First-principles data

[VASP (PBEsol with hybrid band edges)] 10^20.46 cm⁻³ Nb-doped WS2 from growth at 775 °C and anion share 0.6 (remark: an upper limit): log10 of the compensating charge per cm³ = 12
[r2SCAN+rVV10] CdTh(AsO4)2 [I-4]: net magnetic moment = 0.00 μB/atom
[DFT-r2SCAN] Na4Zn2Sn3O10 [Cm]: volume = 12.4 Å³/atom
[r2SCAN+rVV10] ThNH [Pnma], (301) slab: surface energy = 1.29 J/m2
[our DFT code (PBEsol)] GaN: the GaN(10−10) surface with 2 N and 4 H added, structure 7eecde: energy from the start = -7.50 eV
[HSE06 defect energies in mass action] 10^17.8 cm⁻³ Cd-doped InSe from growth at 650 °C and anion share 1: supersaturation = 0.254 eV
[DFT-r2SCAN] MgTiW3N6 [P1]: volume = 10.3 Å³/atom
[DFT-PBEsol] Pt2SnBi [P-6m2]: formation energy = -0.40 eV/atom
[DFT-r2SCAN] KNaTiO3 [C2/c]: formation energy = -2.68 eV/atom
[DFT-HSE06] 2H-cadmium iodide: calculated least direct gap = 3.55 eV; vs measured: CdI2 (P63mc): smallest direct gap 3.8 eV (at an unstated temperature, by optical reflectivity, on a single crystal)
[r2SCAN+rVV10] LaWO4Cl [Pnma]: formation energy = -2.93 eV/atom
[DFT-r2SCAN] ordered Na0.5Li0.5MgCl3 [C2/m], gap: HSE06, wavelength: 589, thickness: 500: calculated Kane energy of the transition across the least direct gap = 7.11 eV
[RPBE] NdPtSn [Pnma], (101) slab: adsorption energy of H by RPBE = -0.40 eV, adsorption energy of CH3 by RPBE = 0.76 eV, adsorption energy of H less that of CH3 by RPBE = -1.16 eV
[DFT-PBE] CsIrSn [P4/nmm]: volume = 41.6 Å³/atom
[r2SCAN+rVV10] LuNi4Cd [F-43m]: volume = 13.5 Å³/atom
[DFT-r2SCAN] LiSi11BO24 [C2], neutral Si vacancy, Si-rich: formation energy = 12.92 eV